Computed values

[DFT (r2SCAN)] B2GaRh5Sc2 (P4/mbm): a = 9.255 angstrom, lattice parameter c = 3.061 angstrom [observed: a = 9.253, c = 3.05 Å (diffraction)]
[DFT (r2SCAN)] lithium monophosphide (P2_1/c): a = 5.599 angstrom, lattice parameter b = 4.948 angstrom, lattice parameter c = 10.24 angstrom [observed: a = 5.582, b = 4.94, c = 10.255 Å (on the paper's own axes)]
[DFT (r2SCAN)] RhV (P2/m): a = 4.488 angstrom, lattice parameter b = 2.758 angstrom, lattice parameter c = 6.547 angstrom, calculated density = 9.503 g cm⁻³, mean nearest-neighbour (NN) spacing = 2.535 angstrom, β (conventional cell) = 95.63 °
[DFT (r2SCAN)] monoclinic Nb6C5 (C2/m), Bi substituting for Nb (site 2 of 2), 1 in 18: a = 5.555 angstrom, lattice parameter b = 9.562 angstrom, lattice parameter c = 5.541 angstrom, mean distance between the dopant and its 5 nearest neighbours = 2.484 angstrom, lattice volume change on a per-atom basis = 2.845 %
[hybrid DFT (HSE06)] chalcopyrite zinc silicon diphosphide (I-42d), substitutional ruthenium on the silicon site, x_Ru = 6.25%: a = 5.401 angstrom, lattice parameter c = 10.48 angstrom, mean distance between the dopant and its 4 nearest neighbours = 2.249 angstrom, lattice volume change on a per-atom basis = 0.050 %
[DFT (r2SCAN)] Al2GeN4Zn (I-42m), substitutional silver on the zinc site, 1 of 5 replaced: a = 4.506 angstrom, lattice parameter c = 8.672 angstrom, mean distance between the dopant and its 4 nearest neighbours = 2.190 angstrom, lattice volume change on a per-atom basis = 1.361 %
[DFT (r2SCAN)] GeO6ScTa (P4_2nm), substitutional lead on the scandium site, 1 of 4 replaced: a = 4.680 angstrom, lattice parameter c = 9.242 angstrom, mean distance between the dopant and its 6 nearest neighbours = 2.257 angstrom, lattice volume change on a per-atom basis = 2.530 %
[DFT (r2SCAN)] B4Ti3 (Immm), substitutional bromine on the boron site (3-fold site), x_Br = 5%: a = 3.071 angstrom, lattice parameter b = 3.303 angstrom, lattice parameter c = 13.89 angstrom, mean distance between the dopant and its 3 nearest neighbours = 2.189 angstrom, lattice volume change on a per-atom basis = 3.966 %